Simulation summary

| Compound | Symmetry | Functional | Valency of the f-element ion within the Hubbard-I approximation | Valence-band-to-f charge-transfer energy in the Hubbard-I approximation [eV] |
|---|---|---|---|---|
| BiO<sub>6</sub>Tb<sub>3</sub> | Ia-3, No. 206 | the Hubbard-I limit (on PBEsol, with multiplets scaled to measurement) | 3 | 6.5 |
| Br2 Cl1 Pr1 | P2₁/m, #11 | the Hubbard-I limit (on PBEsol, with multiplets scaled to measurement) | 3 | 4.0 |
| K<sub>2</sub>O<sub>8</sub>RbTmV<sub>2</sub> | P-3m1, No. 164 | the Hubbard-I limit (on PBEsol, with multiplets scaled to measurement) | 3 | 5.5 |
| Cs<sub>2</sub>LaNdSe<sub>4</sub> | P2/m, No. 10 | the Hubbard-I limit (on PBEsol, with multiplets scaled to measurement) | 3 | 3.2 |